DFT results

According to DFT-HSE06, a cobalt substitutional on iron (Co(Fe)) in K3NaFe2O8 (potassium sodium iron oxide) (#164) (site fraction 1/6) (remark: doubtful: the run may have ended in a false, metastable or unconverged electronic or spin state) has a computed widest gap near the Fermi level of 2.060 eV, a computed gap between filled and empty levels of 2.060 eV and a net spin moment of the cell of 11 μB.
According to DFT-PBEsol, a neutral oxygen self-interstitial (O(i)) in indium titanate (#63) (simulation box of 48 atoms) has a computed widest gap near the Fermi level of 2.487 eV and a computed gap between filled and empty levels of 2.487 eV.
According to DFT-HSE06, strontium yttrium oxide (#63) has a computed widest gap near the Fermi level of 4.733 eV and a computed gap between filled and empty levels of 4.733 eV. Experimentally, SrY2O4 (Pnma) has a band gap of 6.1 eV (vacuum-ultraviolet reflectance).
According to r2SCAN+D3(BJ)-ATM, I substituting for S (site 2 of 2) in 3R-MoS2 (R3m) (1 in 32) has a computed widest gap near the Fermi level of 0.809 eV and a computed gap between filled and empty levels of 0.000 eV.
According to DFT-HSE06, ZrPtS3Te (P3m1) has a computed widest gap near the Fermi level of 0.553 eV and a computed gap between filled and empty levels of 0.553 eV.
According to DFT (LDA), an antimony substitutional on tellurium (Sb(Te)) (next to 1 Hg and 3 Zn) in HgZnSTe (#3) (8.33% Sb-doped) has a computed widest gap near the Fermi level of 0.368 eV and a computed gap between filled and empty levels of 0.000 eV.
According to DFT-r2SCAN, a selenium substitutional on iodine (Se(I)) (site 2 of 2) in K2ScTlI6 (potassium scandium thallium iodide) (#146) (site fraction 1/24) has a computed widest gap near the Fermi level of 1.499 eV and a computed gap between filled and empty levels of 0.892 eV.
According to r2SCAN+D3(BJ)-ATM, a phosphorus substitutional on oxygen (P(O)) (next to 1 Cd and 3 Zn) in Mg2CdZnO4 (magnesium cadmium zinc oxide) (#156) (site fraction 1/16) has a computed widest gap near the Fermi level of 1.007 eV and a computed gap between filled and empty levels of 0.000 eV.
According to DD-r2SCANH, RbNbAsO5Cl (#129) has a computed widest gap near the Fermi level of 6.699 eV and a computed gap between filled and empty levels of 6.699 eV.
At the AM05 level, a sodium substitutional on calcium (Na(Ca)) in titanite-type CaGe2O5 (#15) (site fraction 1/4) shows a computed widest gap near the Fermi level of 2.697 eV and a computed gap between filled and empty levels of 0.000 eV.
At the DFT-HSE06 level, a neutral yttrium vacancy defect (Vac(Y)) in Y2SSeH2 (#164) (simulation box of 24 atoms) (remark: doubtful: the moment doesn't fit the electron count, so bands are partly filled on this k-mesh) shows a computed widest gap near the Fermi level of 1.130 eV, a computed gap between filled and empty levels of 0.000 eV, a net spin moment of the cell of 2.5 μB and a largest spin moment on one atom of 0.412 μB.
At the DFT-PBEsol level, Cd5S2Se2Te (#8) (remark: doubtful: it relaxed to a cell whose proportions differ from the given one's by over 8%) shows a computed widest gap near the Fermi level of 0.301 eV and a computed gap between filled and empty levels of 0.301 eV.
According to mTASK, Ag2H2OFI (#4) has a computed widest gap near the Fermi level of 2.470 eV and a computed gap between filled and empty levels of 2.470 eV.
According to DFT-HSE06, Cd3Zn5Se4Te4 (#160) has a computed widest gap near the Fermi level of 0.951 eV and a computed gap between filled and empty levels of 0.951 eV.
According to mTASK, SiN2 (#205) has a computed widest gap near the Fermi level of 6.770 eV and a computed gap between filled and empty levels of 6.770 eV.
According to MN15-L, a sulfur substitutional on oxygen (S(O)) (4-fold site) in bridgmanite (magnesium metasilicate) (site fraction 1/24) has a computed widest gap near the Fermi level of 5.812 eV and a computed gap between filled and empty levels of 5.812 eV. Experimentally, undoped MgSiO3 (enstatite, Pbca) has a band gap of 8.8 eV (300 K, normal-incidence specular reflectance).
At the DFT-HSE06 level, GeBi4STe6 (P-3m1) shows a computed widest gap near the Fermi level of 0.779 eV and a computed gap between filled and empty levels of 0.779 eV.
At the DFT-PBEsol level, Ga2AlSb3 (gallium aluminum antimonide) (#186) shows a computed widest gap near the Fermi level of 0.213 eV and a computed gap between filled and empty levels of 0.213 eV.
At the DFT-HSE06 level, a hafnium substitutional on molybdenum (Hf(Mo)) in rocksaline MgMoN2 (12.5% Hf-doped) shows a computed widest gap near the Fermi level of 0.357 eV and a computed gap between filled and empty levels of 0.000 eV.
According to HISS, Br substituting for I (5-fold site) in Cs3LaI6 (P42/m) (1 in 24) has a computed widest gap near the Fermi level of 4.695 eV and a computed gap between filled and empty levels of 4.695 eV.
According to DFT-r2SCAN, a chlorine substitutional on oxygen (Cl(O)) (site 1 of 3) in SnGa2O4 (tin gallium oxide) (#40) (site fraction 1/24) has a computed widest gap near the Fermi level of 3.051 eV and a computed gap between filled and empty levels of 0.000 eV.
According to DFT-HSE06, a silicon substitutional on niobium (Si(Nb)) in fergusonite yttrium niobate (site fraction 1/4) has a computed widest gap near the Fermi level of 4.641 eV, a computed gap between filled and empty levels of 0.000 eV, a net spin moment of the cell of 1 μB and a largest spin moment on one atom of 0.227 μB. Measurements on undoped YNbO4 (C2/c) find a band gap of 4.1 eV (powder, absorption edge and luminescence excitation).
According to DFT-HSE06, an antimony substitutional on sulfur (Sb(S)) in chalcopyrite copper gallium sulfide (site fraction 1/16) has a computed widest gap near the Fermi level of 0.743 eV, a computed gap between filled and empty levels of 0.305 eV, a net spin moment of the cell of 1 μB and a largest spin moment on one atom of 0.372 μB. Experiment gives undoped CuGaS2 (chalcopyrite, I-42d) a band gap of 2.48 eV (polycrystal, 300 K, direct, photoacoustic spectroscopy).
According to MGGAC, SrGeSe3 (#12) has a computed widest gap near the Fermi level of 2.153 eV and a computed gap between filled and empty levels of 2.153 eV.